First-principles data

Crystal & Symmetry & System & measured & Theory & Result \\
\hline
La2O3 & P6/mmm & - & La2O3 (hexagonal, P-3m1): formation enthalpy -1794.2 kJ/mol, or -3.7191 eV/atom & DFT-r2SCAN & formation energy -3.50 eV/atom \\
Zr2CN & P4/mmm & +2.4% shear strain between [110] and [001] & - & CHGNet 0.3.0 (machine-learned potential) & energy relative to the unstrained cell 1.483 meV/atom; shear stress 1.587 GPa \\
KF & Fm-3m & - & volume 19.11 Å³/atom (diffraction) & DFT-PBEsol & volume 18.7 Å³/atom \\
MgZnGa4O8 (magnesium zinc gallium oxide) & F-43m, cubic & - & MgZnGa4O8 (alloy, Fd-3m): band gap 4.75 eV (optical absorption) & DFT-PBE & calculated band gap 2.63 eV \\